Relaxed structures from a DFT study of Sc on Sb's site in Sb2S3 (Pnma)

They can include metastable forms and reference structures, such as a clean host or a free molecule. Learned potentials proposed many of the starting structures, and made any amorphous part.

A periodic cell (S72Sb47Sc), relaxed in r2SCAN+rVV10:
120
Lattice="0 11.4668 -11.2231 0 -11.4668 -11.2231 -11.522 0 -11.2231" pbc="T T T"
Sb -11.52 3.194 -29.634
Sb -9.603 -1.187 -28.066
S -11.52 1.43 -27.008
S -7.691 1.423 -27.01
S -7.67 -2.309 -26.323
Sb -9.601 2.518 -25.732
S -9.595 -5.217 -25.555
S -9.601 6.241 -25.566
S -9.602 0.501 -24.214
S -5.763 0.492 -24.222
Sb -9.593 -3.189 -24.037
Sb -5.757 -3.221 -24.033
S -11.517 -7.925 -23.561
S -11.52 3.424 -23.444
S -7.674 3.42 -23.447
S -7.683 -4.307 -22.769
S -7.698 7.171 -22.761
Sc -11.519 -10.118 -22.499
Sb -3.797 1.128 -22.49
Sb -7.666 1.155 -22.462
Sb -9.623 -6.952 -21.77
Sb -9.594 4.543 -21.683
Sb -5.742 4.536 -21.68
S -9.594 -1.456 -21.398
S -5.753 -1.46 -21.396
S -1.872 -1.423 -21.41
S -9.655 10.045 -21.412
S -9.704 -9.256 -20.823
S -1.814 2.208 -20.824
S -9.596 2.279 -20.697
S -5.752 2.274 -20.699
Sb -7.675 -2.559 -20.131
Sb -3.823 -2.521 -20.13
Sb -7.698 8.949 -20.13
S -11.52 -6.291 -19.988
S -7.714 -6.297 -19.962
S -3.801 5.17 -19.963
S -3.845 -6.267 -19.933
S -11.518 5.201 -19.933
S -7.67 5.2 -19.934
S -11.52 -0.53 -18.621
S -7.681 -0.532 -18.617
S -3.828 -0.515 -18.607
S -0.001 -0.54 -18.591
S -7.695 10.955 -18.608
Sb -7.678 -8.291 -18.416
Sb -11.518 3.181 -18.408
Sb -7.68 3.167 -18.43
Sb -3.835 3.175 -18.417
S -9.599 -3.455 -17.853
S -5.748 -3.448 -17.867
S -5.776 8.022 -17.872
S -1.922 -3.453 -17.835
S -9.602 8.015 -17.835
S -9.61 -7.186 -17.159
S -5.776 -7.21 -17.165
S -5.739 4.257 -17.167
S -1.909 4.282 -17.158
S -1.924 -7.203 -17.141
S -9.593 4.265 -17.142
Sb -9.604 -1.187 -16.871
Sb -5.765 -1.188 -16.865
Sb -5.757 10.281 -16.869
Sb -1.919 -1.189 -16.843
Sb -7.68 -4.573 -16.09
Sb -3.833 -4.576 -16.082
Sb 0 -4.578 -16.076
Sb -7.691 6.893 -16.085
Sb -3.842 6.894 -16.091
S -3.838 -10.056 -15.778
S -11.52 1.405 -15.782
S -7.678 1.411 -15.779
S -3.826 1.423 -15.789
S -7.675 -2.308 -15.108
S -3.851 -2.312 -15.098
S 0.001 -2.311 -15.088
S -3.847 9.161 -15.112
Sb -5.76 -8.962 -14.523
Sb -1.906 -8.982 -14.491
Sb -9.613 2.486 -14.492
Sb -5.76 2.505 -14.524
Sb -1.918 2.519 -14.509
S -5.766 -5.238 -14.333
S -1.926 -5.218 -14.33
S -5.757 6.231 -14.336
S -1.925 6.242 -14.343
S -5.755 0.493 -12.999
S -1.918 0.502 -12.991
S -1.842 -10.963 -12.917
S -9.676 0.506 -12.918
Sb -9.607 -3.205 -12.822
Sb -5.767 -3.221 -12.809
Sb -1.93 -3.189 -12.813
Sb -1.918 8.263 -12.82
S -3.842 -8.068 -12.247
S -7.674 3.401 -12.247
S -3.842 3.42 -12.223
S -0.001 7.163 -11.555
S -3.839 -4.308 -11.545
S 0.001 -4.254 -11.537
S -3.826 7.17 -11.539
Sb -7.721 1.129 -11.268
Sb -3.854 1.155 -11.239
Sb 0.001 1.157 -11.241
Sb -1.892 -6.954 -10.545
Sb -5.771 4.538 -10.455
Sb -1.919 4.543 -10.46
S -5.768 -1.46 -10.173
S -1.926 -1.456 -10.175
S -5.766 2.273 -9.476
S -1.921 2.278 -9.474
Sb -3.844 -2.56 -8.907
Sb 0.001 -2.554 -8.925
Sb 0 8.914 -8.9
S -3.839 -0.531 -7.397
Sb -3.835 3.167 -7.206
S -1.924 -3.454 -6.633
Sb -1.917 -1.187 -5.65
Sb -0.001 -4.568 -4.87
S -0.001 -2.304 -3.882

A periodic cell (S72Sb47Sc, charge +2), relaxed in r2SCAN+rVV10:
120
Lattice="0 11.4668 -11.2231 0 -11.4668 -11.2231 -11.522 0 -11.2231" pbc="T T T"
S -11.512 -0.52 -29.803
Sb -9.625 -1.157 -28.02
S -7.679 1.472 -26.983
S -7.682 -2.292 -26.308
Sb -9.616 2.576 -25.678
S -9.639 -5.223 -25.569
S -9.565 6.247 -25.559
S -9.6 0.512 -24.215
S -5.75 0.509 -24.202
Sb -9.642 -3.209 -24.003
Sb -5.792 -3.197 -23.982
S -7.665 3.431 -23.415
S -7.744 -4.323 -22.75
S -7.711 7.173 -22.725
Sb -7.613 1.12 -22.521
Sb -11.503 1.186 -22.467
Sb -3.748 1.241 -22.239
Sc -11.429 -10.772 -22.005
Sb -5.733 4.542 -21.692
S -1.622 -1.247 -21.55
Sb -9.555 4.574 -21.642
Sb -9.718 -7.046 -21.49
S -5.86 -1.479 -21.359
S -9.697 -1.446 -21.444
S -9.658 10.068 -21.427
S -9.713 -9.369 -20.674
S -5.735 2.265 -20.674
S -1.874 2.173 -20.626
S -9.623 2.311 -20.648
Sb -7.789 -2.556 -20.158
S -7.872 -6.343 -19.971
S -3.865 -6.225 -19.979
Sb -7.635 8.953 -20
Sb -4.012 -2.503 -19.921
S -7.674 5.191 -19.897
S -3.775 5.152 -19.911
S -7.784 -0.511 -18.638
S -3.82 -0.403 -18.631
Sb -11.438 3.157 -18.559
S -7.716 11.001 -18.583
Sb -7.696 3.183 -18.352
Sb -7.758 -8.367 -18.32
Sb -3.861 3.143 -18.298
Sb -0.025 3.128 -18.236
S -5.697 -3.325 -18.079
S -5.832 8.063 -17.93
S -9.66 -3.453 -17.836
S -1.956 -3.41 -17.846
S -9.608 8.046 -17.799
S -5.847 -7.191 -17.262
S -1.938 -7.197 -17.245
S -9.625 4.258 -17.143
S -5.762 4.297 -17.122
S -1.943 4.277 -17.061
S -9.631 -7.2 -17.047
Sb -9.626 -1.171 -16.885
Sb -5.817 -1.117 -16.892
Sb -5.782 10.286 -16.851
Sb -1.945 -1.156 -16.819
Sb -3.822 -4.545 -16.069
Sb 0 -4.537 -16.103
Sb -7.736 6.905 -16.062
Sb -7.742 -4.613 -15.99
Sb -3.869 6.87 -15.963
S -3.858 -10.074 -15.797
S -3.877 1.442 -15.758
S -7.756 1.426 -15.729
S -0.027 1.463 -15.714
S -7.637 -2.279 -15.19
S -3.909 -2.257 -15.153
Sb -1.987 -8.573 -15.116
S -0.038 -2.275 -15.1
S -3.906 9.175 -15.087
Sb -5.747 -8.96 -14.488
Sb -5.84 2.517 -14.489
Sb -1.967 2.563 -14.481
S -1.977 -5.179 -14.361
Sb -9.741 2.416 -14.382
S -5.781 -5.232 -14.315
S -5.797 6.238 -14.273
S -1.967 6.255 -14.314
S -5.762 0.468 -12.998
S -1.956 0.522 -12.971
S -9.639 0.381 -12.874
Sb -9.61 -3.189 -12.796
Sb -5.787 -3.232 -12.753
Sb -1.938 8.3 -12.806
S -1.523 -10.392 -12.687
Sb -1.96 -3.176 -12.741
S -0.393 -8.697 -12.338
S -7.706 3.357 -12.196
S -3.901 3.438 -12.196
S -0.001 3.444 -12.236
S -3.843 -8.006 -12.091
S -0.056 -4.343 -11.573
S -0.002 7.16 -11.596
S -3.856 -4.339 -11.521
S -3.834 7.224 -11.51
Sb -7.725 1.05 -11.312
Sb -3.838 1.144 -11.245
Sb -5.842 4.506 -10.564
Sb -1.937 4.592 -10.484
Sb -1.957 -6.988 -10.39
S -1.952 -1.464 -10.208
S -5.754 -1.486 -10.137
S -1.945 2.326 -9.481
S -5.777 2.326 -9.397
Sb -3.848 -2.569 -8.887
Sb -0.044 -2.555 -8.927
Sb -0.015 8.962 -8.94
S -0.025 5.241 -8.713
S -0.019 -6.322 -8.582
S -3.831 -0.536 -7.389
S -0.048 -0.533 -7.405
Sb -4.003 3.141 -7.44
S -1.938 -3.472 -6.59
Sb -1.936 -1.182 -5.641
Sb -0.057 -4.514 -4.938
S -0.079 1.42 -4.585
S -0.014 -2.306 -3.851

A periodic cell (S72Sb47Sc, charge -2), relaxed in r2SCAN+rVV10:
120
Lattice="0 11.4668 -11.2231 0 -11.4668 -11.2231 -11.522 0 -11.2231" pbc="T T T"
S -11.338 -0.574 -29.759
Sb -9.577 -1.142 -27.99
S -7.751 1.458 -26.991
S -7.643 -2.402 -26.024
Sb -9.639 2.524 -25.673
S -9.62 6.253 -25.517
S -9.669 -5.251 -25.395
S -9.647 0.503 -24.165
S -5.833 0.475 -24.219
Sb -9.64 -3.186 -23.977
Sb -5.777 -3.195 -23.971
S -7.711 3.415 -23.429
S -7.711 -4.264 -22.682
S -11.462 7.174 -22.693
S -7.788 7.275 -22.679
Sb -3.74 1.08 -22.472
Sb -7.654 1.162 -22.435
S -10.326 10.492 -22.029
Sb -9.663 -6.935 -21.8
Sb -5.711 4.549 -21.65
Sb -9.625 4.552 -21.648
S -2.133 -1.378 -21.486
S -9.685 -1.445 -21.304
S -5.837 -1.429 -21.348
S -9.727 -9.228 -20.853
S -1.841 2.166 -20.863
S -5.77 2.289 -20.669
S -9.622 2.301 -20.637
Sb -3.857 -2.538 -20.213
Sb -10.964 9.005 -20.216
Sb -7.744 -2.538 -20.07
S -7.762 -6.309 -19.954
S -3.806 5.165 -19.976
S -3.891 -6.261 -19.892
S -7.681 5.23 -19.926
Sb -7.943 8.678 -19.815
S -7.698 -0.494 -18.585
S -3.809 -0.533 -18.581
S -7.752 10.828 -18.536
Sb -7.735 -8.283 -18.376
Sb -7.676 3.193 -18.425
Sb -3.838 3.215 -18.4
Sb -0.024 3.21 -18.378
S -1.902 -3.511 -17.76
S -9.649 -3.393 -17.838
S -5.792 -3.423 -17.796
S -5.78 7.928 -17.604
S -9.497 7.955 -17.569
S -9.601 4.316 -17.173
S -5.842 -7.184 -17.142
S -1.969 -7.179 -17.125
S -9.657 -7.144 -17.146
S -5.726 4.298 -17.148
S -1.912 4.333 -17.142
Sb -5.761 -1.131 -16.879
Sb -9.626 -1.168 -16.793
Sb -1.945 -1.243 -16.823
Sb -5.716 10.214 -16.714
Sb -3.886 -4.52 -16.086
Sb -7.694 -4.533 -16.018
Sb -0.101 -4.614 -15.92
Sb -7.678 6.845 -15.891
Sb -3.83 6.864 -15.892
S -3.826 1.448 -15.763
S -7.668 1.503 -15.805
S -0.025 1.452 -15.754
S -3.884 -10.017 -15.744
S -7.731 -2.237 -15.092
S -3.853 -2.247 -15.108
S -0.047 -2.342 -14.97
S -3.856 9.173 -14.966
Sb -9.597 2.659 -14.59
Sb -5.804 -8.951 -14.458
Sb -1.945 -8.922 -14.476
Sb -5.748 2.54 -14.496
Sb -1.935 2.522 -14.446
S -5.825 -5.118 -14.275
S -2.025 -5.205 -14.243
S -1.876 6.314 -14.196
S -5.675 6.178 -14.122
S -9.65 0.66 -13.087
S -1.879 -10.957 -12.961
S -5.778 0.516 -12.995
S -1.938 0.506 -12.942
Sb -9.667 -3.142 -12.844
Sb -1.987 -3.155 -12.728
Sb -5.851 -3.106 -12.629
Sb -1.905 8.419 -12.498
S -3.869 -8.074 -12.266
S -0.014 -7.949 -12.324
S -7.688 3.443 -12.229
S -3.869 3.416 -12.186
S -0.033 3.422 -12.168
S -3.93 -4.287 -11.477
S -0.114 -4.238 -11.445
S -3.767 7.165 -11.4
Sc -0.013 -10.281 -11.255
Sb -7.865 1.125 -11.305
Sb -3.964 1.149 -11.189
Sb -0.043 1.156 -11.194
Sb -1.84 -7.001 -10.646
Sb -5.835 4.538 -10.438
Sb -1.984 4.559 -10.409
S -5.876 -1.483 -10.115
S -2.036 -1.44 -10.101
S -5.811 2.275 -9.455
S -1.963 2.295 -9.404
Sb -3.993 -2.551 -8.926
S -0.034 -6.314 -8.785
Sb -0.088 -2.547 -8.825
S -0.027 5.242 -8.688
S -3.951 -0.568 -7.293
S -0.101 -0.499 -7.344
Sb -3.887 3.177 -7.179
Sb -0.03 3.212 -7.19
S -1.98 -3.45 -6.517
Sb -1.938 -1.174 -5.591
Sb -0.087 -4.555 -4.754
S -0.006 1.498 -4.555
S -0.01 -2.246 -3.844

A periodic cell (S72Sb47Sc, charge -1, atomic moments summing to 0.5 μB), relaxed in r2SCAN+rVV10:
120
Lattice="0 11.4668 -11.2231 0 -11.4668 -11.2231 -11.522 0 -11.2231" pbc="T T T"
Sb -11.497 3.206 -29.651
Sb -9.575 -1.174 -28.13
Sb -11.518 -4.552 -27.347
S -7.684 1.44 -27.024
S -11.503 1.451 -27.019
S -7.692 -2.299 -26.32
Sb -9.579 2.533 -25.734
S -9.617 -5.204 -25.561
S -9.62 6.233 -25.52
S -9.596 0.517 -24.217
S -5.769 0.491 -24.243
Sb -9.609 -3.193 -24.045
Sb -5.785 -3.228 -24.035
S -11.469 -7.965 -23.558
S -7.664 3.44 -23.476
S -11.501 3.452 -23.449
S -7.71 -4.3 -22.758
S -7.705 7.261 -22.751
Sc -11.452 -10.281 -22.474
Sb -3.743 1.129 -22.515
Sb -11.504 1.185 -22.47
Sb -7.632 1.187 -22.484
Sb -9.612 -6.942 -21.812
S -10.29 10.432 -21.848
Sb -9.562 4.574 -21.702
Sb -5.685 4.577 -21.658
S -9.613 -1.432 -21.372
S -5.818 -1.447 -21.371
S -2.116 -1.429 -21.398
S -1.789 2.167 -20.87
S -9.654 -9.227 -20.848
S -9.571 2.318 -20.698
S -5.725 2.299 -20.711
Sb -7.589 8.952 -20.254
Sb -3.944 -2.569 -20.103
Sb -11.519 -2.544 -20.116
Sb -7.72 -2.545 -20.1
S -11.507 -6.296 -20.028
S -7.699 -6.286 -19.974
S -11.501 5.239 -19.954
S -7.627 5.237 -19.951
S -3.762 5.17 -19.996
S -3.832 -6.252 -19.932
S -7.707 -0.527 -18.575
S -3.882 -0.548 -18.576
S -0.023 -0.499 -18.6
S -7.65 10.926 -18.625
Sb -7.651 3.192 -18.461
Sb -7.673 -8.284 -18.439
Sb -11.509 3.217 -18.442
Sb -3.802 3.198 -18.441
S -9.621 -3.447 -17.813
S -5.802 -3.447 -17.803
S -1.933 -3.449 -17.828
S -9.601 8.001 -17.838
S -5.749 7.999 -17.799
S -9.603 -7.161 -17.178
S -5.775 -7.203 -17.172
S -1.911 -7.179 -17.158
S -9.569 4.311 -17.197
S -5.699 4.282 -17.186
S -1.875 4.314 -17.179
Sb -9.621 -1.185 -16.831
Sb -5.771 -1.182 -16.823
Sb -1.913 -1.182 -16.842
Sb -5.767 10.283 -16.843
Sb -3.819 -4.569 -16.081
Sb -7.735 6.917 -16.122
Sb -3.919 6.894 -16.086
Sb -7.702 -4.577 -16.041
S -3.812 -10.037 -15.774
S -3.8 1.449 -15.803
S -11.477 1.457 -15.8
S -7.641 1.481 -15.829
S -7.701 -2.313 -15.051
S -3.852 -2.307 -15.083
S 0.001 -2.298 -15.107
S -3.842 9.148 -15.055
Sb -9.565 2.596 -14.568
Sb -5.743 -8.955 -14.524
Sb -1.875 -8.971 -14.474
Sb -5.723 2.545 -14.547
Sb -1.892 2.538 -14.517
S -5.772 -5.229 -14.307
S -1.93 -5.216 -14.332
S -5.786 6.231 -14.325
S -1.931 6.224 -14.303
S -9.592 0.597 -13.057
S -5.73 0.523 -13.033
S -1.891 0.526 -12.994
S -1.821 -10.987 -12.947
Sb -9.669 -3.154 -12.848
Sb -5.769 -3.191 -12.825
Sb -1.926 -3.192 -12.832
Sb -1.955 8.246 -12.82
S -3.81 -8.074 -12.29
S -7.644 3.434 -12.259
S -3.821 3.45 -12.24
S -3.833 -4.279 -11.538
S -0.01 -4.259 -11.534
S -3.874 7.16 -11.525
S -0.01 7.175 -11.535
Sb -7.744 1.146 -11.325
Sb -3.861 1.193 -11.256
Sb -1.788 -7.009 -10.652
Sb -5.763 4.561 -10.455
Sb -1.905 4.577 -10.469
S -5.682 -1.408 -10.189
S -1.899 -1.425 -10.155
S -5.749 2.292 -9.483
S -1.91 2.312 -9.476
Sb -0.08 9.076 -9.088
Sb -3.808 -2.55 -8.949
S -3.835 -0.543 -7.368
S -0.007 -0.528 -7.358
Sb -3.825 3.182 -7.212
S -1.925 -3.452 -6.595
Sb -1.945 -1.188 -5.621
Sb -0.04 -4.581 -4.819
S -0.021 -2.314 -3.823

A periodic cell (S36Sb23Sc), relaxed in r2SCAN+rVV10:
60
Lattice="0 0 -11.2231 0 -11.4668 0 -11.522 0 0" pbc="T T T"
Sc -11.493 -10.259 -11.172
Sb -9.627 -6.992 -10.537
Sb -1.859 -7.009 -10.524
Sb -5.742 -6.943 -10.399
S -1.873 -1.394 -10.198
S -9.747 -1.338 -10.212
S -5.786 -1.457 -10.138
S -9.661 -9.272 -9.546
S -1.818 -9.289 -9.545
S -5.752 -9.21 -9.444
Sb -7.715 -2.476 -8.852
Sb -0.021 -2.527 -8.922
Sb -3.858 -2.508 -8.848
S -11.507 -6.293 -8.747
S -7.689 -6.284 -8.722
S -3.803 -6.309 -8.714
S -7.741 -0.459 -7.382
S -3.827 -0.483 -7.384
S -0.023 -0.533 -7.355
Sb -11.496 -8.263 -7.15
Sb -7.665 -8.276 -7.178
Sb -3.816 -8.297 -7.157
S -5.794 -3.361 -6.761
S -9.605 -3.425 -6.593
S -1.934 -3.427 -6.6
S -9.582 -7.169 -5.898
S -5.732 -7.218 -5.913
S -1.887 -7.178 -5.899
Sb -9.639 -1.15 -5.6
Sb -1.939 -1.156 -5.603
Sb -5.788 -1.146 -5.649
Sb -11.521 -4.525 -4.894
Sb -3.82 -4.554 -4.825
Sb -7.704 -4.544 -4.839
S -7.698 -10.058 -4.527
S -3.82 -10.066 -4.523
S -0.003 -10.064 -4.544
S -7.658 -2.27 -3.89
S -3.894 -2.269 -3.904
S -0.012 -2.272 -3.876
Sb -5.764 -8.993 -3.25
Sb -9.617 -8.995 -3.222
Sb -1.906 -9.007 -3.214
S -9.583 -5.174 -3.127
S -5.761 -5.208 -3.093
S -1.942 -5.177 -3.129
S -5.75 -11.012 -1.756
S -9.662 -10.984 -1.684
S -1.829 -10.991 -1.66
Sb -9.587 -3.158 -1.567
Sb -5.751 -3.209 -1.555
Sb -1.923 -3.161 -1.556
S -7.671 -8.091 -1.011
S -3.831 -8.095 -1.005
S -11.502 -8.013 -1.025
S -11.512 -4.28 -0.342
S -7.691 -4.283 -0.301
S -3.806 -4.295 -0.301
Sb -3.8 -10.354 -0.009
Sb -7.703 -10.348 -0.011

A periodic cell (S72Sb47Sc), relaxed in r2SCAN+rVV10:
120
Lattice="0 11.4668 -11.2231 0 -11.4668 -11.2231 -11.522 0 -11.2231" pbc="T T T"
Sb -9.686 -1.164 -28.05
S -7.697 1.445 -27.01
S -7.686 -2.258 -26.371
Sb -9.604 2.533 -25.723
S -9.607 -5.193 -25.562
S -9.685 6.257 -25.532
S -9.615 0.514 -24.213
S -5.775 0.489 -24.222
Sb -9.622 -3.165 -24.013
Sb -5.811 -3.224 -24.025
S -11.474 -8.033 -23.508
S -7.685 3.431 -23.463
S -11.52 3.451 -23.443
S -7.714 -4.302 -22.76
S -7.805 7.248 -22.739
Sb -3.755 1.113 -22.484
Sb -11.517 1.183 -22.462
Sb -7.652 1.173 -22.473
Sc -11.434 -10.337 -22.41
Sb -9.627 -6.97 -21.786
Sb -9.568 4.571 -21.697
Sb -5.698 4.555 -21.661
S -10.136 10.345 -21.637
S -5.825 -1.457 -21.363
S -2.104 -1.451 -21.398
S -9.61 -1.445 -21.405
S -9.663 -9.241 -20.797
S -1.799 2.141 -20.829
S -9.59 2.317 -20.695
S -5.746 2.281 -20.709
Sb -7.727 -2.556 -20.117
Sb -3.956 -2.577 -20.081
S -7.714 -6.272 -19.956
S -3.774 5.143 -19.989
S -3.846 -6.251 -19.911
S -11.517 5.24 -19.938
S -7.64 5.229 -19.945
Sb -7.591 8.991 -19.933
S -7.736 -0.554 -18.571
S -3.909 -0.556 -18.562
S -0.122 -0.515 -18.554
S -7.809 11.074 -18.636
Sb -7.69 -8.264 -18.419
Sb -11.513 3.227 -18.422
Sb -7.671 3.191 -18.436
Sb -3.83 3.173 -18.425
Sb -0.002 3.197 -18.41
S -5.931 8.149 -18.114
S -9.645 -3.462 -17.788
S -5.826 -3.463 -17.793
S -1.992 -3.462 -17.774
S -9.662 8.038 -17.827
S -9.632 -7.157 -17.157
S -9.576 4.307 -17.162
S -5.726 4.26 -17.168
S -1.919 4.299 -17.161
S -5.781 -7.198 -17.144
S -1.915 -7.184 -17.123
Sb -5.787 10.357 -16.915
Sb -9.658 -1.176 -16.818
Sb -5.825 -1.201 -16.8
Sb -1.998 -1.177 -16.804
Sb -0.096 -4.559 -16.101
Sb -7.82 6.922 -16.077
Sb -7.721 -4.603 -16
Sb -3.896 -4.583 -16.046
Sb -3.855 6.863 -16.002
S -3.825 -10.054 -15.754
S -11.487 1.424 -15.779
S -7.666 1.443 -15.802
S -3.827 1.427 -15.78
S -0.009 1.45 -15.78
S -3.97 9.203 -15.223
S -0.032 -2.299 -15.082
S -7.738 -2.325 -15.033
S -3.915 -2.325 -15.037
Sb -5.756 -8.963 -14.51
Sb -9.585 2.538 -14.508
Sb -5.753 2.514 -14.523
Sb -1.924 2.53 -14.5
Sb -1.874 -9.01 -14.443
S -5.822 -5.242 -14.26
S -1.953 -5.218 -14.314
S -5.802 6.241 -14.328
S -2.042 6.269 -14.336
S -9.605 0.54 -12.992
S -5.746 0.5 -12.994
S -1.915 0.519 -12.977
S -1.816 -11.013 -12.903
Sb -5.83 -3.199 -12.762
Sb -1.964 -3.186 -12.801
Sb -9.696 -3.142 -12.825
Sb -2.018 8.295 -12.754
S -3.821 -8.094 -12.267
S -7.657 3.413 -12.233
S -3.841 3.432 -12.212
S -0.003 -4.277 -11.556
S -0.121 7.175 -11.574
S -3.856 -4.298 -11.525
S -3.91 7.158 -11.504
Sb -7.719 1.135 -11.279
Sb -3.856 1.178 -11.224
Sb -1.812 -7.042 -10.612
Sb -5.774 4.547 -10.429
Sb -1.92 4.564 -10.446
S -1.891 -1.437 -10.189
S -5.747 -1.484 -10.132
S -5.762 2.284 -9.45
S -1.918 2.301 -9.456
Sb -0.104 9.037 -8.997
Sb -3.801 -2.558 -8.917
Sb -0.008 -2.55 -8.919
S -0.003 -6.303 -8.784
S -3.829 -0.495 -7.427
S 0 -0.528 -7.387
Sb -3.833 3.189 -7.185
S -1.943 -3.432 -6.644
Sb -1.958 -1.16 -5.671
Sb -0.003 -4.537 -4.91
S -0.081 -2.302 -3.865

A periodic cell (S72Sb47Sc, charge -2), relaxed in r2SCAN+rVV10:
120
Lattice="0 11.4668 -11.2231 0 -11.4668 -11.2231 -11.522 0 -11.2231" pbc="T T T"
S -11.436 -0.524 -29.752
Sb -11.494 3.189 -29.619
Sb -9.546 -1.25 -28.066
S -7.684 1.439 -26.982
S -11.501 1.453 -26.993
S -7.747 -2.397 -26.066
Sb -9.582 2.515 -25.677
S -9.576 6.257 -25.499
S -9.727 -5.261 -25.403
S -9.601 0.489 -24.188
S -5.779 0.48 -24.191
Sb -9.614 -3.181 -24.007
Sb -5.76 -3.212 -23.959
S -11.493 -7.998 -23.492
S -11.512 3.435 -23.42
S -7.684 3.408 -23.44
S -7.651 7.25 -22.754
S -7.746 -4.267 -22.684
S -11.432 7.189 -22.665
Sb -3.766 1.118 -22.464
Sc -11.47 -10.333 -22.412
Sb -7.676 1.162 -22.435
Sb -9.626 -6.942 -21.8
S -10.177 10.446 -21.761
Sb -9.623 4.549 -21.695
Sb -5.711 4.572 -21.613
S -5.794 -1.455 -21.314
S -9.623 -1.432 -21.345
S -2.006 -1.401 -21.321
S -9.652 -9.225 -20.823
S -1.796 2.167 -20.814
S -9.587 2.308 -20.65
S -5.741 2.293 -20.664
Sb -7.327 8.79 -20.305
Sb -11.5 9.045 -20.272
Sb -7.725 -2.551 -20.069
S -11.506 -6.314 -19.992
S -7.703 -6.319 -19.951
Sb -3.883 -2.549 -20.041
S -3.787 5.186 -19.961
S -3.847 -6.28 -19.917
S -7.646 5.24 -19.928
S -7.743 -0.505 -18.579
S -3.841 -0.508 -18.554
Sb -7.685 3.19 -18.451
S -7.534 10.786 -18.54
Sb -7.675 -8.305 -18.391
Sb -3.82 3.21 -18.411
S -9.644 -3.46 -17.789
S -5.793 -3.41 -17.832
S -1.894 -3.44 -17.805
S -9.537 7.917 -17.707
S -5.769 7.89 -17.444
S -9.588 -7.172 -17.153
S -9.616 4.294 -17.183
S -5.726 4.281 -17.156
S -1.869 4.304 -17.152
S -5.776 -7.208 -17.143
S -1.945 -7.193 -17.136
Sb -9.666 -1.178 -16.859
Sb -5.764 -1.166 -16.825
Sb -1.873 -1.187 -16.816
Sb -5.761 10.277 -16.756
Sb -7.742 -4.55 -16.069
Sb -3.783 -4.559 -16.011
Sb -0.005 -4.575 -15.992
Sb -7.718 6.842 -15.921
Sb -3.899 6.816 -15.886
S -11.513 1.439 -15.786
S -7.673 1.491 -15.813
S -3.803 1.478 -15.787
S -3.829 -10.043 -15.733
S -7.699 -2.288 -15.073
S -3.864 -2.26 -15.098
S 0 -2.284 -15.061
S -3.793 9.056 -14.839
Sb -9.604 2.588 -14.564
Sb -5.746 2.588 -14.554
Sb -5.755 -8.963 -14.467
Sb -1.887 2.561 -14.511
Sb -1.897 -8.978 -14.446
S -5.764 -5.224 -14.323
S -1.979 -5.167 -14.247
S -1.828 6.188 -14.164
S -5.782 6.161 -14.12
S -5.758 0.563 -13.063
S -1.903 0.54 -13
S -9.637 0.595 -13.043
S -1.836 -10.992 -12.903
Sb -5.787 -3.163 -12.903
Sb -9.645 -3.149 -12.806
Sb -1.917 8.268 -12.775
Sb -1.954 -3.073 -12.614
S -7.673 3.47 -12.271
S -3.84 3.47 -12.251
S -3.82 -8.095 -12.25
S -3.933 -4.26 -11.496
S -0.108 -4.292 -11.446
S -3.799 7.199 -11.436
Sb -7.778 1.178 -11.339
Sb -3.914 1.21 -11.263
Sb -0.068 1.125 -11.221
Sb -1.781 -7.013 -10.618
Sb -1.932 4.559 -10.474
S -5.764 -1.223 -10.385
Sb -5.778 4.577 -10.447
S -1.818 -1.401 -10.281
S -5.768 2.293 -9.514
S -1.941 2.287 -9.486
Sb -4.34 -2.741 -9.049
Sb -0.082 -2.574 -9.039
S -0.014 5.207 -8.716
S -0.111 -0.581 -7.356
S -3.997 -0.695 -7.33
Sb -3.847 3.162 -7.175
Sb -0.019 3.186 -7.199
S -2.009 -3.563 -6.502
Sb -1.987 -1.258 -5.659
Sb -0.084 -4.58 -4.804
S -0.031 -2.31 -3.824

A periodic cell (S36Sb23Sc, charge -2), relaxed in r2SCAN+rVV10:
60
Lattice="0 0 -11.2231 0 -11.4668 0 -11.522 0 0" pbc="T T T"
Sb -3.696 -10.246 -11.144
Sb -9.655 -6.965 -10.508
Sb -1.94 -6.681 -10.539
Sb -5.785 -6.946 -10.414
S -1.902 -1.385 -10.262
S -5.827 -1.504 -10.175
S -9.66 -1.424 -10.204
S -1.817 -9.2 -9.582
S -9.718 -9.261 -9.548
S -5.762 -9.194 -9.407
Sb -0.045 -2.586 -8.959
Sb -3.818 -2.582 -8.901
Sb -7.729 -2.552 -8.77
S -7.729 -6.32 -8.686
S -3.823 -6.29 -8.68
S -0.003 -6.236 -8.701
S -3.793 -0.479 -7.499
S -0.073 -0.502 -7.482
S -7.74 -0.427 -7.484
Sb -7.678 -8.319 -7.157
Sb -3.81 -8.317 -7.183
Sb -0.008 -8.249 -7.174
S -5.741 -3.335 -6.826
S -9.681 -3.367 -6.735
S -1.931 -3.43 -6.594
S -9.601 -7.195 -5.893
S -5.736 -7.238 -5.936
S -1.907 -7.183 -5.891
Sb -9.65 -1.106 -5.716
Sb -5.76 -1.109 -5.73
Sb -1.94 -1.139 -5.672
Sb -7.686 -4.535 -4.843
Sb -0.014 -4.448 -4.778
Sb -3.886 -4.478 -4.72
S -3.845 -10.051 -4.509
S -7.712 -10.043 -4.533
S -0.034 -10.02 -4.518
S -7.679 -2.155 -4.177
S -3.93 -2.149 -3.962
S -11.514 -2.164 -3.91
Sb -5.788 -8.975 -3.256
Sb -9.645 -8.935 -3.234
Sb -1.938 -8.923 -3.229
S -5.884 -5.054 -3.089
S -1.968 -5.126 -3.105
S -9.48 -5.026 -3.102
S -5.776 -10.97 -1.737
S -9.683 -10.924 -1.668
S -1.848 -10.909 -1.659
Sb -9.22 -2.951 -1.401
Sb -1.927 -3.174 -1.295
Sb -6.19 -2.938 -1.316
S -11.513 -7.875 -1.121
S -7.676 -8.064 -0.969
S -3.852 -8.01 -0.989
S -0.061 -4.329 -0.215
S -7.738 -4.468 -0.074
S -3.625 -4.434 -0.07
Sb -7.692 -10.366 -0.037
Sc -0.025 -10.049 -0.012
